Calculated properties

Calculations on Bi1 Li1 S2 [#63] with HSEsol yield a calculated least direct gap of 1.85 eV, a density of 5.20 g/cm³ and an energy above competing phases of 19 meV/atom.
Calculations on Al1 Ge1 O3 [#162] with Boltzmann equation in r²SCAN yield a ratio of the best direction's lattice thermal conductivity to the worst's at 300 K by the Boltzmann equation in r2SCAN of 1.53, a lattice thermal conductivity in its worst direction at 300 K by the Boltzmann equation in r2SCAN of 33.17 W/(m K), a mean width of the phonons, as a share of their frequency, in r2SCAN at 300 K of 0.6 % and a mean lattice thermal conductivity at 300 K by the Boltzmann equation in r2SCAN of 44.82 W/(m K).
With r2SCAN, we obtain for an Al1 O4 Re1(010) slab [#65] a surface energy of 0.72 J/m².
With r2SCAN, we obtain for Cs1 Mo1 Re1 Ta1 Te3 [#11] a density of 7.58 g/cm³, an energy above competing phases of 19 meV/atom, a cohesive energy of 4.70 eV/atom and a states at Fermi level of 0.17 per eV per atom.
Calculations on As2 K2 Na2 Zn1 [#166] with r²SCAN+rVV10 yield a net moment of 0.00 μB per atom.
Calculations on C2 Mn1 Ni1 O6 [#148] (temperature: 300) with Boltzmann equation in PET-OMat, on a structure that the potential relaxed and DFT didn't yield a share of the lattice thermal conductivity that is tunnelling between modes at 300 K by the Boltzmann equation in a learned potential of 3.93 %, a share of the heat-carrying phonons' scattering that is by four-phonon collisions at 300 K by the Boltzmann equation in a learned potential of 7.5 %, a free path beyond which half of the heat is carried at 300 K by the Boltzmann equation in a learned potential of 16.0 nm, a lattice thermal conductivity along a at 300 K by the Boltzmann equation in a learned potential of 7.19 W/(m K), a lattice thermal conductivity along b at 300 K by the Boltzmann equation in a learned potential of 7.19 W/(m K) and a lattice thermal conductivity along c at 300 K by the Boltzmann equation in a learned potential of 7.02 W/(m K).
With PBEsol, we obtain for CaGdCo4As4 [P4/mmm] a phonon-limited resistivity at 300 K along the best direction of 18.11 μΩ cm, a mean spin polarisation of a current that phonons alone scatter of 9 %, a size of the mean spin polarisation of a current that phonons alone scatter of 9 % and a largest spin polarisation along any direction of a current that phonons alone scatter of 22 %.
With r²SCAN+rVV10, we obtain for Ge1 Mg2 Ni3 [#194] a density of 6.21 g/cm³, an energy above competing phases of -51 meV/atom, a cohesive energy of 4.08 eV/atom and a states at Fermi level of 0.39 per eV per atom.
Calculations on Co1 Ge1 La1 [#129] with r2SCAN yield a largest atomic moment of 1.48 μB, a magnetisation of 0.00 T and a size of the spin polarisation at Fermi level of 0.00 %.
With r2SCAN, we obtain for Ho2 Na1 Te3 [#156] an energy of formation of -1.54 eV per atom.
Calculations on Rb3ReO5 [P-3] with r2SCAN yield a net moment of 0.00 μB per atom.
With r2SCAN, we obtain for Au1 Cu3 [#139] a shear modulus of 45 GPa and a Young's modulus of 123 GPa. In experiments on Au1 Cu3 (fcc, Fm-3m), the Young's modulus is 114.74 GPa (polycrystal).
Calculations on B3 O1 Sc2 [#166] with r2SCAN yield a volume of 10.6 Å³ per atom.
With Meep, on r²SCAN with the gap of HSE06, we obtain for Ca1 Ge2 Hf1 S6 [#146] a wire-grid extinction ratio at 193 nm of 37.3 dB and a wire-grid transmittance at 193 nm of 21 %.
With r²SCAN+U, we obtain for Ca1 Fe2 Na3 O12 P3 [#167] a lowest optical vibration of -345 cm⁻¹.
With r²SCAN+rVV10, we obtain for Ba2 Ge4 Se7 Te3 [#216] a net moment of 0.00 μB per atom.
Calculations on Sb10 Zn13 [#5] (temperature: 300) with Boltzmann equation in PET-MAD, on a structure that the potential relaxed and DFT didn't yield a mean width of the phonons, as a share of their frequency, at 300 K by the Boltzmann equation in a learned potential of 11.36 %.
With r2SCAN, we obtain for Li1 Sc3 Se4 [#166] a density of 4.64 g/cm³, an energy above competing phases of 21 meV/atom, a cohesive energy of 4.79 eV/atom and a states at Fermi level of 0.44 per eV per atom.
With r²SCAN+rVV10, we obtain for a (32-51)-oriented surface of NF3 (nitrogen trifluoride) [#160] a surface energy of 0.08 J/m².
With r²SCAN+U, we obtain for K16 Na2 Ni9 O18 [#139] a bulk modulus of 34 GPa.
Calculations on K3V5O14 [P-1] with r2SCAN yield a volume of 15.7 Å³ per atom. As measured, K3V5O14 (P31m) has a volume of 14.72 Å³/atom (100 K, diffraction).
Calculations on Ca9 I8 O16 Si4 Sn3 [#1] with r²SCAN+rVV10 yield an energy of formation of -2.59 eV per atom.
With r2SCAN, we obtain for Be2 Ni1 O3 [#36] a volume of 8.1 Å³ per atom.
Calculations on a Sn1 Ti1 Zn2(111) slab [#123] with r2SCAN yield a work function of 4.42 eV.